Q: What does SCAN give for Na₂CdGe₂Se₆ (Cc, No. 9)?
A: The enthalpy of formation is -0.69 eV atom⁻¹.

Q: What does r2SCANh give for Yb-211 (BaYb₂CuO₅)?
A: The total magnetic moment per atom is 0.11 μ_B/atom.

Q: What does BEEF-vdW give for rock-salt hafnium nitride?
A: The aggregate shear modulus is 150 GPa, the tensile modulus (isotropic) is 380 GPa, the isotropic Poisson ratio ν is 0.264, the elastic tensor component C11 is 581 GPa, the elastic tensor component C12 is 112 GPa and the elastic tensor component C13 is 112 GPa.
As measured, it has a shear modulus of 141 GPa (isotropic average), a Young's modulus of 464 GPa (NaCl type), a Poisson's ratio of 0.25 (cubic), a C11 of 679 GPa (295 K, neutron scattering) and a C12 of 119 GPa (rock salt).

Task: estimate the r2SCANh result for lanthanum oxytelluride (I4/mmm, No. 139).
Answer: theoretical minimum direct band gap 3.19 eV

Task: estimate the HSE06+D3 result for orthorhombic zinc monoarsenide.
Answer: theoretical energy gap 0.94 eV
When ZnAs (Pbca) is measured, the band gap is 0.9 eV (diffuse reflectance).

Q: What does MS2 give for red bronze KMo₃O₉?
A: The theoretical minimum direct band gap is 0.79 eV.

Q: What does B3LYP give for Li₂In₂GeS₆ (Cc, No. 9)?
A: The theoretical minimum direct band gap is 3.43 eV.
Measurements on it find a band gap of 3.45 eV (powder).

Q: What does optB86b-vdW give for Cu2ZnSnSe4 (I-42m)?
A: The enthalpy of formation is -0.36 eV atom⁻¹.
In the lab, Cu2ZnSnSe4 (I-4) shows a formation enthalpy of -392 kJ/mol (calorimetry of direct synthesis from the elements).

Q: What does AM05 give for TlCuSe2 (I-42d)?
A: The enthalpy of formation is -0.21 eV atom⁻¹.
Experimentally, it has a formation enthalpy of -98 kJ/mol (at 298 K, by electromotive force measurements).

Q: What does rev-vdW-DF2 give for cubic dysprosium oxide?
A: The enthalpy of formation is -3.76 eV atom⁻¹.
Experimentally, it has a formation enthalpy of -1865.2 kJ/mol (cubic, 298 K).

Task: estimate the revPBE+D3 result for IrAs3 (Im-3).
Answer: theoretical energy gap 0.24 eV

Q: What does vdW-DF2 give for manganese(II) iodide (P3̄m1, No. 164) (remark: in its own antiferromagnetic order)?
A: The total magnetic moment per atom is 0.00 μ_B/atom.

Task: estimate the PBEsol result for alpha-sodium thioantimonate (remark: the highest polar mode's).
Answer: ωTO(Γ) 380 cm^-1

Q: What does r2SCAN+rVV10 give for FeB-type hafnium monosilicide?
A: The atomisation energy per atom is 6.63 eV atom⁻¹.

Task: estimate the B3LYP result for CuSiO3·H2O (R-3) (remark: in its own antiferromagnetic order).
Answer: total magnetic moment per atom 0.00 μ_B/atom

Task: estimate the r2SCANh result for CeAl2 (Fd-3m).
Answer: enthalpy of formation -0.62 eV atom⁻¹
In the lab, it shows a formation enthalpy of -39 kcal/mol (298 K).

Task: estimate the HSE06+D3 result for Co2Al5 (P63/mmc).
Answer: a 7.476 Å and c 7.415 Å
When it is measured, a = 7.671, c = 7.62 Å (hexagonal).

Task: estimate the PBE+D3 result for rock-salt MgS (Fm-3m).
Answer: bulk modulus K 81 GPa
Measurements on MgS (Fm-3m) find a bulk modulus of 78.9 GPa.

Q: What does r2SCAN give for beryllonite (sodium beryllium phosphate) (P2₁/c, No. 14)?
A: The atomisation energy per atom is 5.48 eV atom⁻¹.

Q: What does revTPSS give for D024 TiPd3 (P63/mmc)?
A: The V/N is 14.5 Å³/atom.
Experiment gives TiPd3 (Pm-3m) a volume of 13.94 Å³/atom (diffraction).

Task: estimate the r2SCAN+D3 result for BaLa₂In₂S₇ (Pbam, No. 55).
Answer: enthalpy of formation -1.86 eV atom⁻¹

Task: estimate the revPBE result for rock-salt barium sulfide (Fm3̄m, No. 225) (remark: of the electrons alone, at long wavelengths).
Answer: refractive index 2.14 and optical anisotropy Δn 0.000
When BaS (Fm-3m) is measured, the refractive index is 2.155 (B1, rock salt, at 589 nm).

Task: estimate the RPBE result for chalcopyrite silver gallium telluride.
Answer: V/N 33.0 Å³/atom
In the lab, AgGaTe2 (I-42d) shows a volume of 29.51 Å³/atom (diffraction).

Q: What does HSEsol give for neodymium hexaboride (Pm3̄m, No. 221) (remark: 4f levels left out)?
A: The theoretical energy gap is 0.00 eV.

Task: estimate the rev-vdW-DF2 result for YAg2 (I4/mmm).
Answer: V/N 21.1 Å³/atom

Q: What does r2SCAN give for Y-124 (Y124)?
A: The enthalpy of formation is -1.90 eV atom⁻¹.

Q: What does HSE06+D3 give for bertrandite (Be₄Si₂O₇(OH)₂)?
A: The V/N is 8.6 Å³/atom.
In the lab, it shows a volume of 8.94 Å³/atom (diffraction).

Task: estimate the HSE06 result for Ce₁₅B₈N₂₅ (R3̄c, No. 167).
Answer: theoretical energy gap 0.58 eV

Q: What does vdW-DF-cx give for AlN (F-43m) (remark: without LO-TO splitting)?
A: The highest Γ-point phonon frequency is 651 cm^-1.
Experimentally, AlN (F-43m) has a highest zone-centre phonon of 646 cm⁻¹ (film, infrared spectroscopic ellipsometry).

Task: estimate the LDA result for Sr₂YbNbO₆ (P2₁/c, No. 14).
Answer: V/N 13.2 Å³/atom
As measured, it has a volume of 13.83 Å³/atom (295 K, diffraction).

Task: estimate the optB88-vdW result for Heusler Co₂TiSi.
Answer: total magnetic moment per atom 0.50 μ_B/atom
Experimentally, it has a saturation moment per atom of 0.49 μB (L2_1).

Q: What does HSE06 give for L21 Cu₂NiSn?
A: The V/N is 13.7 Å³/atom.
In experiments on it, the volume is 13.26 Å³/atom (diffraction).